{"compound": "Sr2CoGaO5", "space_group": "Cc", "method": "r2SCAN+U", "bulk modulus [GPa]": 117}
{"compound": "perovskite SrIrO3", "space_group": "Pnma", "method": "r²SCAN", "bulk modulus [GPa]": 189, "experiment": "bulk modulus = 187.1 GPa"}
{"compound": "Fe4Al9", "space_group": "I4/mmm", "method": "r²SCAN", "bulk modulus [GPa]": 121}
{"compound": "Nb2MnH2", "space_group": "P-3", "method": "r2SCAN+rVV10", "bulk modulus [GPa]": 137}
{"compound": "Co4Fe8V3O18(PO4)3", "space_group": "C2", "method": "r2SCAN+U", "bulk modulus [GPa]": 140}
{"compound": "GaTi8N4", "space_group": "I4/m", "method": "r²SCAN", "bulk modulus [GPa]": 181}
{"compound": "CrWF6", "space_group": "P21/m", "method": "r2SCAN+U", "bulk modulus [GPa]": 35}
{"compound": "LiCa6Ni3O12", "space_group": "R32", "method": "r²SCAN", "bulk modulus [GPa]": 133}
{"compound": "Be9BO9N", "space_group": "Cm", "method": "r²SCAN", "bulk modulus [GPa]": 237}
{"compound": "MnFe11B24", "space_group": "Pm", "method": "r²SCAN", "bulk modulus [GPa]": 325}
{"compound": "In3AlBi4", "space_group": "I-42m", "method": "r2SCAN+rVV10", "bulk modulus [GPa]": 40}
{"compound": "Sb2PoTe2", "space_group": "R-3m", "method": "r2SCAN+rVV10", "bulk modulus [GPa]": 32}